monoclinic TaNi$_3$ | BLYP | lattice parameter a 4.606 angstrom | cell length b 5.194 angstrom | lattice parameter c 8.784 angstrom | angle between the a and c axes 100.78 °; vs observed: a = 4.532, b = 5.125, c = 8.632 Å (quoted cell, on the paper's own axes)
orthorhombic CaZrO3 [Pnma] | HSEsol | single-crystal elastic constant C33 283 GPa | single-crystal elastic constant C44 88.2 GPa | single-crystal elastic constant C66 100 GPa
orthorhombic perovskite TbScO$_3$ | DFT-LDA | volume 11.8 A^3/atom; vs observed: volume = 12.39 Å³/atom (diffraction)
tetragonal CdMoTeO$_6$ [No. 113] | r2SCAN meta-GGA | calculated minimum direct band gap 3.62 eV; vs observed: band gap = 3.59 eV (tetragonal)
orthorhombic Ba$_2$BiInS$_5$ [No. 36] | r2SCAN+D3 | lattice parameter a 4.169 angstrom | cell length b 18.323 angstrom | lattice parameter c 12.811 angstrom; vs observed: a = 4.253, b = 18.252, c = 12.685 Å (293 K, diffraction, on the paper's own axes)
cubic Nd$_3$Te$_4$ [No. 220] | optB86b-vdW (remark: 4f moments left out) | net spin moment 0.00 μB per atom
Fe2P-type Pt$_2$Ge | PET-OMATPES (a learned potential that was trained on r2SCAN), at its own relaxed structure and not DFT's | volume 15.5 A^3/atom
LaNi [Cmcm] | r2SCAN meta-GGA | atomisation energy per atom 4.54 eV per atom